Computed values

With DFT (r2SCAN), we obtain for Ga₃BP₄ (space group I-42m, No. 121) (pressure: 12 GPa) a lattice parameter a of 5.061 angstrom, a lattice parameter c of 20.15 angstrom, a ρ_calc of 4.426 g/cm^3, an average nearest-neighbour interatomic distance of 2.079 angstrom, a shortest P–neighbor distance in the first coordination shell of 1.957 angstrom and a largest P–ligand distance in the first coordination shell of 1.973 angstrom.
Calculations on WP4 (space group C2/c) with DFT (r2SCAN) yield a lattice parameter a of 5.326 angstrom, a b-axis lattice constant of 11.14 angstrom, a lattice parameter c of 5.877 angstrom, a ρ_calc of 6.278 g/cm^3, an average nearest-neighbour interatomic distance of 2.243 angstrom and a β (conventional cell) of 111.0 °.
With DFT (r2SCAN), we obtain for cubic calcium ruthenium trioxide a D(E) averaged from about 0.2 eV below to about 0.2 eV above E_F of 0.227 states/eV per atom, a spin polarisation near the Fermi level of -72.44 % and a largest single-site spin moment (m_max) of 1.270 μ_B.
Calculations on Cu₄Ag₃Co (space group Pmm2, No. 25) with PET-OMat-S (machine-learned potential) (remark: without LO-TO splitting) yield an ω_max(Γ) of 212 cm^-1.
With DFT (r2SCAN), we obtain for NbTaY₂O₈ (space group P2, No. 3) a hole effective mass (harmonic mean over directions) of 1.821 m_e and a median optical excitation energy of 8.872 eV.
Experiment gives S (R-3) a volume of 23.56 Å³/atom (183 K, diffraction). Calculations on rhombohedral S (space group R-3) with DFT (LDA) yield a cell volume per atom of 20.3 Å^3/atom.
With DFT (PBEsol), we obtain for Co₂Zr (space group Fd-3m, No. 227) (remark: without LO-TO splitting) an ω_max(Γ) of 313 cm^-1.
With HSE06@PBE, we obtain for AlInPAs (space group Pmm2, No. 25) (pressure: 1.5 GPa) a theoretical E_g of 1.76 eV.
With DFT (PBEsol), we obtain for Co₂Ir₃Mo (space group P-6m2, No. 187) (using the MoCu₃Co₂ cell parameters) a D(E) averaged from about 0.2 eV below to about 0.2 eV above E_F of 0.967 states/eV per atom, a spin polarisation near the Fermi level of 2.42 % and a largest single-site spin moment (m_max) of 1.356 μ_B.
With MACE-MPA-0 (machine-learned potential), we obtain for NbHfSr₂Se₆ (space group P4/mmm, No. 123) a cell volume per atom of 27.2 Å^3/atom.
Calculations on Ni₂CoTa (space group Amm2, No. 38) with SCAN yield a D(E) averaged from about 0.2 eV below to about 0.2 eV above E_F of 0.368 states/eV per atom.
Calculations on CuCa₂PbSi₂O₈ (space group P-3m1, No. 164) with BLYP (remark: doubtful: the run may have ended in a false, metastable or unconverged electronic or spin state) yield a D(E) averaged from about 0.4 eV below to about 0.4 eV above E_F of 0.336 states/eV per atom and a largest single-site spin moment (m_max) of 0.000 μ_B.
Experiment gives TiSi (Pnma) a formation enthalpy of -39.2 kcal/mol, or -0.85 eV/atom (298 K). Calculations on TiSi (titanium monosilicide) (space group Cmmm, No. 65) with MS2 (remark: doubtful: it includes the strain energy of another functional's geometry) yield a formation energy per atom of -0.45 eV per atom.
Calculations on ZnMg₃CsPAs₂ (space group Pmm2, No. 25) with r²SCAN+rVV10 yield a hole effective mass (harmonic mean over directions) of 0.459 m_e and a median optical excitation energy of 4.379 eV.
Calculations on C₁₀H₅ClO₃ (space group P-1, No. 2) with r²SCAN+D3(BJ) yield a formation energy per atom of -0.28 eV per atom.
With DFT (PBEsol), we obtain for Au₄PtCr₃ (space group P2/m, No. 10) a net magnetic moment μ of 0.00 μB per atom.